K4CoMo4O15 (P-3): calculated and measured properties

Volume: calculated: r2SCAN+U 15.62 Å³/atom | experiment: 15.53 Å³/atom (298 K, diffraction)